Computed values

S [P21/c]; r²SCAN+D3(BJ); a: 9.716 Å; b: 7.702 Å; lattice constant c: 9.319 Å; ρ: 2.188 g/cm^3; mean NN distance: 2.002 Å; ∠(a, c) of the conventional cell: 102.4 deg; vs lab value: a = 9.68, b = 7.641, c = 9.409 Å (163 K, X-ray structure analysis, on the paper's own axes), density = 2 g/cm³ (monoclinic β)
Co6GeMn5 [Immm], -2% axial strain in the [001] direction; PBEsol; a: 3.978 Å; b: 5.702 Å; lattice constant c: 11.71 Å; ρ: 8.760 g/cm^3; mean NN distance: 2.409 Å; shortest Co–neighbor distance in the first coordination shell: 2.405 Å
C18H12N4 [P-1], at 0.5 GPa; HSE06+D3; a: 6.333 Å; b: 7.397 Å; lattice constant c: 8.018 Å; ρ: 1.338 g/cm^3; mean NN distance: 1.139 Å; shortest H–neighbor distance in the first coordination shell: 1.081 Å; vs lab value: C18H12N4 (P-1): a = 6.389, b = 7.608, c = 8.311 Å (single crystal, 295 K, single-crystal X-ray diffraction, on the paper's own axes)
Pb4S7Sn3 [Imm2], -4.5% axial strain in the [100] direction; r2SCAN; a: 3.987 Å; b: 5.914 Å; lattice constant c: 30.05 Å; ρ: 6.605 g/cm^3; mean NN distance: 2.898 Å; shortest Pb–neighbor distance in the first coordination shell: 2.927 Å